HSE06 run on scheelite-type BaMoO4 (I41/a) finished: lattice constant a = 5.622 Å, lattice constant c = 12.78 Å, density = 4.887 g/cm³, mean distance to the nearest neighbour = 1.928 Å, shortest distance from Ba to its first shell of neighbours = 2.761 Å, longest distance from Ba to its first shell of neighbours = 2.800 Å; vs measured: a = 5.608, c = 12.702 Å (tetragonal, solid-state reaction at 900 C for 15 h, powder XRD), density 4.975 g/cm³ (298 K)
r2SCAN+D3(BJ) run on palladium tin telluride (Pd₅SnTe₂) (I4/mmm), -2% (001) biaxial strain finished: lattice constant a = 3.932 Å, lattice constant c = 19.86 Å, density = 9.799 g/cm³, mean distance to the nearest neighbour = 2.675 Å, shortest distance from Sn to its first shell of neighbours = 2.780 Å, longest distance from Sn to its first shell of neighbours = 2.822 Å
r²SCAN run on Cr3Si-type V₃Ge finished: lattice constant a = 4.736 Å, density = 7.046 g/cm³, mean distance to the nearest neighbour = 2.438 Å, shortest distance from V to its first shell of neighbours = 2.368 Å, longest distance from V to its first shell of neighbours = 2.900 Å; vs measured: a = 4.769 Å (beta-W type (A15), X-ray diffraction)
HSE06 run on potassium silver mercury sulfide (KAgHgS₂) (C2/m), +1.5% (010) biaxial strain finished: lattice constant a = 16.07 Å, lattice constant b = 4.154 Å, lattice constant c = 9.014 Å, density = 4.765 g/cm³, mean distance to the nearest neighbour = 2.622 Å, shortest distance from Hg to its first shell of neighbours = 2.432 Å
HSE06 run on tetragonal strontium hafnate, uniaxial strain ∥ [110]: -1.5% finished: lattice constant a = 5.693 Å, lattice constant c = 8.282 Å, density = 7.773 g/cm³, mean distance to the nearest neighbour = 2.167 Å, shortest distance from Hf to its first shell of neighbours = 2.044 Å, longest distance from Hf to its first shell of neighbours = 2.073 Å; vs measured: unstrained SrHfO3 (orthorhombic perovskite, Pnma): density 7.6 g/cm³
r²SCAN run on intermetallic CrRu₂Rh₆ (C2/m) finished: lattice constant a = 13.93 Å, lattice constant b = 2.683 Å, lattice constant c = 6.665 Å, density = 11.97 g/cm³, mean distance to the nearest neighbour = 2.607 Å, β of the conventional cell = 103.7 °
r²SCAN run on silver cadmium tin telluride (Ag₂CdSnTe₄) (I4̄2m), uniaxial strain ∥ [001]: -1% finished: lattice constant a = 6.480 Å, lattice constant c = 12.90 Å, density = 5.868 g/cm³, mean distance to the nearest neighbour = 2.788 Å, shortest distance from Ag to its first shell of neighbours = 2.773 Å, longest distance from Ag to its first shell of neighbours = 2.773 Å
r²SCAN run on silver copper bromide (Ag₃CuBr₈) (R3̄m) finished: lattice constant a = 9.452 Å, lattice constant c = 11.87 Å, density = 5.568 g/cm³, mean distance to the nearest neighbour = 2.596 Å, shortest distance from Br to its first shell of neighbours = 2.523 Å, longest distance from Br to its first shell of neighbours = 2.743 Å
HSE06 run on Ruddlesden–Popper Li₂SrNb₂O₇ (I4/mmm), -1% (001) biaxial strain finished: lattice constant a = 3.898 Å, lattice constant c = 18.41 Å, density = 4.743 g/cm³, mean distance to the nearest neighbour = 2.018 Å, shortest distance from Li to its first shell of neighbours = 2.047 Å, longest distance from Li to its first shell of neighbours = 2.047 Å; vs measured: unstrained Li2SrNb2O7 (I4/mmm): a = 3.958, c = 18.011 Å (diffraction)
r²SCAN run on thortveitite-type manganese pyroarsenate, ferromagnetic finished: lattice constant a = 6.750 Å, lattice constant b = 8.760 Å, lattice constant c = 4.835 Å, density = 4.426 g/cm³, mean distance to the nearest neighbour = 1.770 Å, β of the conventional cell = 102.6 °; vs measured: Mn2As2O7 (C2/m): a = 6.744, b = 8.755, c = 4.803 Å (295 K, powder diffraction, on the paper's own axes)
r²SCAN run on IrNiCu2 (C2/m), +2% biaxial strain in the (100) plane finished: lattice constant a = 8.483 Å, lattice constant b = 2.617 Å, lattice constant c = 4.523 Å, density = 12.74 g/cm³, mean distance to the nearest neighbour = 2.549 Å, shortest distance from Ni to its first shell of neighbours = 2.537 Å
PBEsol run on calcium iron nitride (Ca₂Fe₂N₃) (C2/m) finished: lattice constant a = 9.735 Å, lattice constant b = 3.229 Å, lattice constant c = 5.536 Å, density = 4.642 g/cm³, mean distance to the nearest neighbour = 1.985 Å, β of the conventional cell = 106.0 °
r²SCAN run on zinc sulphide (P3m1) finished: lattice constant a = 3.810 Å, lattice constant c = 62.25 Å, density = 4.134 g/cm³, mean distance to the nearest neighbour = 2.333 Å; vs measured: a = 3.82, c = 62.6 Å (diffraction); ZnS (wurtzite, P63mc): density 4.075 g/cm³
r2SCAN+D3(BJ) run on AgNCO (P21/m) finished: lattice constant a = 3.614 Å, lattice constant b = 5.842 Å, lattice constant c = 5.765 Å, density = 4.304 g/cm³, mean distance to the nearest neighbour = 1.437 Å; vs measured: a = 5.474, b = 6.378, c = 3.417 Å (neutron powder diffraction, on the paper's own axes), density 4 g/cm³ (293 K)
r²SCAN run on Hf2Ti2Al3 (P6/mmm), +3% uniaxial strain along [1-100] finished: lattice constant a = 5.356 Å, lattice constant c = 5.121 Å, density = 7.088 g/cm³, mean distance to the nearest neighbour = 2.663 Å, shortest distance from Al to its first shell of neighbours = 2.610 Å, longest distance from Al to its first shell of neighbours = 3.006 Å
PBEsol run on vanadium silver oxide (V₂AgO₆) (P1̄) finished: lattice constant a = 3.614 Å, lattice constant b = 5.112 Å, lattice constant c = 6.908 Å, density = 4.253 g/cm³, mean distance to the nearest neighbour = 1.758 Å
PBEsol run on Ti3SnN (Cmcm) finished: lattice constant a = 3.097 Å, lattice constant b = 11.27 Å, lattice constant c = 8.373 Å, density = 6.278 g/cm³, mean distance to the nearest neighbour = 2.211 Å
HSE06 run on ordered Mg₂Sn₀.₅Si₀.₅O₄ (P3m1) finished: lattice constant a = 6.030 Å, lattice constant c = 5.010 Å, density = 3.916 g/cm³, mean distance to the nearest neighbour = 1.854 Å
r²SCAN run on intermetallic PdAu₂In (P3m1), uniaxial strain ∥ [112̄0]: -2.25% finished: lattice constant a = 3.144 Å, lattice constant c = 8.706 Å, density = 14.04 g/cm³, mean distance to the nearest neighbour = 2.778 Å, shortest distance from In to its first shell of neighbours = 2.726 Å, longest distance from In to its first shell of neighbours = 3.144 Å
HSE06+D3 run on C₁₂Cl₈N₄S₂ (C2/m), under an applied pressure of 1 GPa finished: lattice constant a = 9.860 Å, lattice constant b = 6.610 Å, lattice constant c = 13.03 Å, density = 2.144 g/cm³, mean distance to the nearest neighbour = 1.483 Å, shortest distance from N to its first shell of neighbours = 1.296 Å
r²SCAN run on Ga5N2PSb2 (R3m), at 5 GPa finished: lattice constant a = 3.696 Å, lattice constant c = 46.97 Å, density = 5.836 g/cm³, mean distance to the nearest neighbour = 2.169 Å, shortest distance from P to its first shell of neighbours = 2.287 Å, longest distance from P to its first shell of neighbours = 2.291 Å
HSE06+D3 run on ruthenium tetroxide (C2/c), under an applied pressure of 2 GPa finished: lattice constant a = 9.033 Å, lattice constant b = 4.307 Å, lattice constant c = 8.256 Å, density = 3.822 g/cm³, mean distance to the nearest neighbour = 1.668 Å, shortest distance from Ru to its first shell of neighbours = 1.668 Å; vs measured: RuO4 (monoclinic, C2/c) at ambient pressure: density 3.29 g/cm³ (298 K)
r²SCAN run on ordered Pb₂ZnSe₁.₅Te₁.₅ (C2/m), under an applied pressure of 1.5 GPa finished: lattice constant a = 18.54 Å, lattice constant b = 4.242 Å, lattice constant c = 8.846 Å, density = 7.710 g/cm³, mean distance to the nearest neighbour = 2.868 Å, shortest distance from Pb to its first shell of neighbours = 2.977 Å
HSE06+D3 run on silicon diselenide (P2₁/c) finished: lattice constant a = 6.543 Å, lattice constant b = 17.13 Å, lattice constant c = 6.240 Å, density = 3.610 g/cm³, mean distance to the nearest neighbour = 2.275 Å, β of the conventional cell = 101.9 °; vs measured: SiSe2 (Ibam): density 3.65 g/cm³
PBEsol run on intermetallic Ni₄Ag₃ (I4/mmm) finished: lattice constant a = 2.696 Å, lattice constant c = 25.20 Å, density = 10.12 g/cm³, mean distance to the nearest neighbour = 2.509 Å
HSE06+D3 run on 1T-hafnium disulfide (P3̄m1), uniaxial strain ∥ [0001]: +1% finished: lattice constant a = 3.615 Å, lattice constant c = 6.083 Å, density = 5.851 g/cm³, mean distance to the nearest neighbour = 2.533 Å, shortest distance from S to its first shell of neighbours = 2.533 Å, longest distance from S to its first shell of neighbours = 2.533 Å; vs measured: unstrained HfS2 (hexagonal, P-3m1): a = 3.64 Å, density 6.03 g/cm³ (theoretical density)
r²SCAN run on ordered K₀.₇₅Na₀.₂₅NbO₃ (Im3̄m) finished: lattice constant a = 7.968 Å, density = 4.620 g/cm³, mean distance to the nearest neighbour = 2.157 Å, shortest distance from Nb to its first shell of neighbours = 1.992 Å, longest distance from Nb to its first shell of neighbours = 1.992 Å
HSE06+D3 run on molybdenum hexafluoride (Im3̄m), under an applied pressure of 6 GPa finished: lattice constant a = 5.891 Å, density = 3.410 g/cm³, mean distance to the nearest neighbour = 1.807 Å, mean distance from the Mo site to its 6 nearest neighbours = 1.807 Å; vs measured: MoF6 (orthorhombic, Pnma) at ambient pressure: density 3.27 g/cm³ (237 K)
r²SCAN run on α-lead dioxide (Pbcn), under an applied pressure of 4 GPa finished: lattice constant a = 5.053 Å, lattice constant b = 5.841 Å, lattice constant c = 5.421 Å, density = 9.928 g/cm³, mean distance to the nearest neighbour = 2.119 Å, shortest distance from O to its first shell of neighbours = 2.119 Å; vs measured: PbO2 (Pbcn): a = 4.947, b = 5.951, c = 5.497 Å (diffraction, on the paper's own axes); PbO2 (α, Pbcn) at ambient pressure: density 9.67 g/cm³
r²SCAN run on Ta5NbMo6 (Immm), -4.5% biaxial strain in the (100) plane finished: lattice constant a = 4.785 Å, lattice constant b = 6.151 Å, lattice constant c = 13.02 Å, density = 13.63 g/cm³, mean distance to the nearest neighbour = 2.657 Å, shortest distance from Mo to its first shell of neighbours = 2.654 Å
r²SCAN run on Cu2SnTe3 (Cmc21), -1% biaxial strain in the (001) plane finished: lattice constant a = 12.81 Å, lattice constant b = 7.381 Å, lattice constant c = 7.186 Å, density = 6.142 g/cm³, mean distance to the nearest neighbour = 2.594 Å, shortest distance from Te to its first shell of neighbours = 2.560 Å; vs measured: unstrained Cu2SnTe3 (cubic, F-43m): density 6.29 g/cm³ (X-ray density from lattice parameters)
r²SCAN run on Cu2HgGeSe3Te (Cm), +2.4% uniaxial strain along [010] finished: lattice constant a = 8.364 Å, lattice constant b = 8.527 Å, lattice constant c = 6.907 Å, density = 6.416 g/cm³, mean distance to the nearest neighbour = 2.474 Å, shortest distance from Cu to its first shell of neighbours = 2.416 Å